Task: estimate the PBE0 result for monoclinic KFeCl₄ (potassium iron chloride) [P2₁/c] (moments aligned ferromagnetically).
Answer: magnetization M 0.83 μB/atom

Task: estimate the PBEsol result for tetragonal LaYAl₂O₆ (lanthanum yttrium aluminum oxide) [I-42m] (-2.4% uniaxial strain parallel to [100]).
Answer: harmonic mean of the directional hole effective masses 0.957 mₑ, total energy per atom referenced to zero strain 6.148 meV per atom and σ_uniaxial (tensile > 0) -7.882 GPa

Q: What does PBE+D4 give for chalcopyrite MgSiN₂ [I-42d]?
A: The total-energy difference E − E_Pna21 is 26.92 meV per atom.

Task: estimate the PBE+D3(BJ) result for trigonal Mo₄SSe₇ [P3m1] (under biaxial strain of -0.8% in the (0001) plane).
Answer: harmonic mean of the directional hole effective masses 1.177 mₑ, total energy per atom referenced to zero strain 1.911 meV per atom and mean in-plane normal stress in the tension-positive convention -1.866 GPa

Task: estimate the LAK result for rhombohedral Sn₃Ge₂C₉ [R3m] (at p = 1.5 GPa).
Answer: density of states within about 0.4 eV of the Fermi energy 0.109 states/eV per atom

Q: What does Stillinger-Weber (force field) give for orthorhombic Hg₄SeTe₂S [Aem2] (under biaxial strain of -0.75% in the (001) plane)?
A: The total energy per atom referenced to zero strain is 0.599 meV per atom and the mean in-plane normal stress in the tension-positive convention is -0.430 GPa.

Q: What does HSE06@PBE give for CsPbBr3 [Amm2] (+2.4% uniaxial strain along [010], other dimensions held)?
A: The computed min. direct gap is 2.409 eV.

Q: What does PBE give for GeSe2 [I-42d]?
A: The a is 6.066 angstrom, the c-axis lattice parameter is 9.651 angstrom, the calculated density is 4.312 g cm⁻³ and the mean nearest-neighbour distance is 2.402 angstrom.
In experiments on it, a = 5.731, c = 9.691 Å (powder X-ray diffraction). In experiments on GeSe2 (layered, α-GeS2 type, P21/c), the density is 4.39 g/cm³.

Task: estimate the LDA result for tetragonal W₃MoO₁₂ (tungsten molybdenum oxide) [P4/mmm] (under biaxial strain of +2% in the (110) plane).
Answer: a 7.589 angstrom, c-axis lattice parameter 3.862 angstrom, calculated density 6.272 g cm⁻³, mean nearest-neighbour distance 1.904 angstrom, shortest center-to-vertex distance in the O coordination polyhedron 1.892 angstrom and d_max from O to its first coordination shell 1.931 angstrom

Task: estimate the LDA result for Mn4Ni3Pd [Im-3m] (+3% biaxial strain in the (111) plane).
Answer: magnetization M 0.00 μB/atom

Q: What does PET-MAD-S 1.6 (machine-learned potential) give for trigonal YGa₂N₃ (yttrium gallium nitride) [P-3m1]?
A: The elastic constant C44 is 92.48 GPa, the isotropic Poisson ratio (VRH) is 0.303, the v_L (polycrystal) is 7.045 km/s, the isotropic aggregate V_S is 3.743 km/s and the elastic Debye temperature θ_D is 559.2 K.

Task: estimate the r2SCAN result for rock salt ZnO [Fm-3m].
Answer: computed E_gap 1.53 eV
In experiments on ZnO (hexagonal, P63mc), the band gap is 3.3 eV.

Q: What does CHGNet 0.3.0 (machine-learned potential) give for zinc-blende InP [F-43m] (+3% biaxial strain in the (001) plane, other dimensions held)?
A: The total energy per atom referenced to zero strain is 14.02 meV per atom and the mean in-plane normal stress in the tension-positive convention is 2.574 GPa.

Q: What does HSE06 give for half-Heusler TiPtSn [F-43m] (+3% biaxial strain in the (001) plane)?
A: The computed min. direct gap is 1.933 eV.

Task: estimate the PW91 result for rhombohedral BiAlO₃ (bismuth aluminum oxide) [R3m] (+0.75% uniaxial strain parallel to [11-20]).
Answer: harmonic mean of the directional hole effective masses 1.401 mₑ, total energy per atom referenced to zero strain 0.253 meV per atom and σ_uniaxial (tensile > 0) 1.167 GPa

Task: estimate the PBE+U result for Na4HgCrO5 [Cmcm].
Answer: ΔH_f -1.59 eV/atom